Calculated properties

Q: What does PBEsol give for Hf2ZrTi2O10 (R3m)?
A: The lattice constant a is 3.519 Å, the lattice constant c is 42.16 Å, the density is 7.756 g/cm³ and the mean distance to the nearest neighbour is 2.088 Å.

Task: estimate the PBEsol result for AlIn$_3$Sc$_2$N$_6$ (Pmm2) (at 4 GPa).
Answer: lattice constant a 3.153 Å, lattice constant b 4.512 Å, lattice constant c 9.493 Å, density 6.706 g/cm³ and mean distance to the nearest neighbour 2.186 Å

Q: What does r2SCAN give for NaBiSn2O6 (P4mm)?
A: The lattice constant a is 5.754 Å, the lattice constant c is 4.078 Å, the density is 6.955 g/cm³, the mean distance to the nearest neighbour is 2.106 Å, the shortest distance from Na to its first shell of neighbours is 2.602 Å and the longest distance from Na to its first shell of neighbours is 2.905 Å.

Q: What does PBE+D3(BJ) give for WMoS2Se2 (Cm)?
A: The lattice constant a is 12.46 Å, the lattice constant b is 3.218 Å, the lattice constant c is 5.575 Å, the density is 7.539 g/cm³, the mean distance to the nearest neighbour is 2.444 Å and the β of the conventional cell is 98.58 °.

Q: What does PBE+D3(BJ) give for Ga$_3$InSe$_3$S (P3m1) (+3% uniaxial strain along [1-100])?
A: The lattice constant a is 3.867 Å, the lattice constant c is 15.82 Å, the density is 4.896 g/cm³, the mean distance to the nearest neighbour is 2.488 Å, the shortest distance from S to its first shell of neighbours is 2.407 Å and the longest distance from S to its first shell of neighbours is 2.445 Å.

Q: What does r2SCAN give for TiHfSr$_2$O$_6$ (Amm2)?
A: The lattice constant a is 7.960 Å, the lattice constant b is 5.712 Å, the lattice constant c is 5.741 Å, the density is 6.330 g/cm³, the mean distance to the nearest neighbour is 2.091 Å and the shortest distance from Sr to its first shell of neighbours is 2.699 Å.

In experiments on NbLiO3 (R-3c) at ambient pressure, a = 5.138, c = 13.499 Å (diffraction). In experiments on NbLiO3 (trigonal, R3c) at ambient pressure, the density is 4.64 g/cm³ (X-ray density).
Task: estimate the PBE result for paraelectric NbLiO$_3$ (at 10 GPa).
Answer: lattice constant a 5.122 Å, lattice constant c 13.51 Å, density 4.798 g/cm³, mean distance to the nearest neighbour 1.915 Å, shortest distance from Nb to its first shell of neighbours 1.973 Å and longest distance from Nb to its first shell of neighbours 1.973 Å

Q: What does rev-vdW-DF2 give for ordered Sn$_{0.5}$Ge$_{0.5}$O (Pnma)?
A: The lattice constant a is 5.249 Å, the lattice constant b is 4.439 Å, the lattice constant c is 11.37 Å, the density is 5.601 g/cm³ and the mean distance to the nearest neighbour is 1.995 Å.

Q: What does PBE+U give for the erbium cobalt oxide Er$_{2}$CoO$_{4}$ (Cmce, orthorhombic)?
A: The lattice constant a is 5.278 Å, the lattice constant b is 11.60 Å and the lattice constant c is 5.638 Å.

Q: What does PBEsol give for Ti$_2$WMoAl$_{12}$ (I4/mmm, #139) (external pressure of 6 GPa)?
A: The lattice constant a is 5.287 Å, the lattice constant c is 16.56 Å, the density is 5.017 g/cm³, the mean distance to the nearest neighbour is 2.643 Å, the shortest distance from Al to its first shell of neighbours is 2.643 Å and the longest distance from Al to its first shell of neighbours is 2.801 Å.

Experiment gives RuB2 (Pmmn) a = 2.866 Å (powder XRD, on the paper's own axes). Experiment gives unstrained RuB2 (Pmmn) a density of 7.567 g/cm³ (X-ray).
Task: estimate the PBEsol result for orthorhombic RuB$_2$ (-2.4% uniaxial strain along [100]).
Answer: lattice constant a 2.781 Å, lattice constant b 4.661 Å, lattice constant c 4.034 Å, density 7.791 g/cm³, mean distance to the nearest neighbour 1.921 Å and shortest distance from B to its first shell of neighbours 1.801 Å

Q: What does PBE give for PtCoFe$_6$ (P4/mmm)?
A: The lattice constant a is 4.111 Å, the lattice constant c is 5.829 Å, the density is 9.928 g/cm³, the mean distance to the nearest neighbour is 2.499 Å, the shortest distance from Co to its first shell of neighbours is 2.477 Å and the longest distance from Co to its first shell of neighbours is 2.477 Å.

Task: estimate the PBE result for a sheet of Bi2Se3.
Answer: lattice constant a 4.185 Å, mean distance to the nearest neighbour 2.923 Å and height between the outermost atoms 7.030 Å

Task: estimate the r2SCAN result for Co$_6$ZrGe$_3$Si$_3$ (P-6m2).
Answer: lattice constant a 4.948 Å, lattice constant c 7.551 Å, density 7.747 g/cm³, mean distance to the nearest neighbour 2.374 Å, shortest distance from Zr to its first shell of neighbours 2.576 Å and longest distance from Zr to its first shell of neighbours 3.093 Å

As measured, unstrained PdTe2 (CdI2 type, P-3m1) has a density of 8.29 g/cm³ (polycrystal). As measured, unstrained PdTe2 (P-3m1) has a = 4.03, c = 5.12 Å.
Q: What does PBEsol give for PdTe2 (P-3m1) (+2.4% biaxial strain in the (0001) plane)?
A: The lattice constant a is 4.136 Å, the lattice constant c is 4.929 Å, the density is 8.223 g/cm³, the mean distance to the nearest neighbour is 2.719 Å, the shortest distance from Pd to its first shell of neighbours is 2.719 Å and the longest distance from Pd to its first shell of neighbours is 2.719 Å.

Q: What does PBE give for ordered Ga$_{0.2}$Al$_{0.8}$P (I-4m2) (+0.5% biaxial strain in the (001) plane)?
A: The lattice constant a is 3.916 Å, the lattice constant c is 27.36 Å, the density is 2.633 g/cm³, the mean distance to the nearest neighbour is 2.387 Å, the shortest distance from Al to its first shell of neighbours is 2.384 Å and the longest distance from Al to its first shell of neighbours is 2.388 Å.